Simulation summary

[PET-OMat-S (machine-learned potential)] SnZr5 (space group Cmmm, orthorhombic) (remark: without LO-TO splitting): highest zone-center phonon frequency = 180 cm⁻¹
[r2SCAN] Sn2PbSi (space group P3m1), at 1.5 GPa (remark: without LO-TO splitting): highest zone-center phonon frequency = 417 cm⁻¹
[r2SCAN] HfFe5 (space group F-43m), at 7.5 GPa (remark: without LO-TO splitting): highest zone-center phonon frequency = 439 cm⁻¹
[PBEsol] FeZn5V2 (space group C222, orthorhombic), keeping the V2AlZn5 lattice (remark: doubtful; without LO-TO splitting): highest zone-center phonon frequency = 251 cm⁻¹
[PBEsol] PbSn2ZnS4 (space group Cm), -1.5% biaxial strain in the (100) plane (remark: without LO-TO splitting): highest zone-center phonon frequency = 314 cm⁻¹
[rVV10] Pt4S2Se5Te (space group P3m1, trigonal), (0001) biaxial strain, ε∥ = +1.5%, ε⊥ = 0 (remark: without LO-TO splitting): highest zone-center phonon frequency = 275 cm⁻¹
[HISS] B4N2PAs (space group P3m1), at 6 GPa (remark: without LO-TO splitting): highest zone-center phonon frequency = 1128 cm⁻¹
[r2SCAN] TiCsO6Cl (space group P312, trigonal), (0001) biaxial strain, ε∥ = +2.4%, ε⊥ = 0 (remark: without LO-TO splitting): highest zone-center phonon frequency = 735 cm⁻¹
[r2SCAN+rVV10] ZrWS3Se (space group P3m1) (remark: without LO-TO splitting): highest zone-center phonon frequency = 380 cm⁻¹
[SevenNet-0 (machine-learned potential)] ZnBa2Te2F2 (space group P-4m2, tetragonal) (remark: without LO-TO splitting): highest zone-center phonon frequency = 240 cm⁻¹
[r2SCAN+rVV10] molybdenum diselenide (MoSe2) (space group R-3m, rhombohedral) (remark: without LO-TO splitting): highest zone-center phonon frequency = 302 cm⁻¹ [observed: MoSe2 (bilayer, P63/mmc): highest zone-centre phonon 354 cm⁻¹ (few layers, 2 layers, 4 K, near-resonant Raman)]
[PET-MAD-S 1.6 (machine-learned potential)] ZnHg2Mg2S5 (space group R3m, rhombohedral), keeping the Cd2Hg2ZnS5 lattice (remark: without LO-TO splitting): highest zone-center phonon frequency = 374 cm⁻¹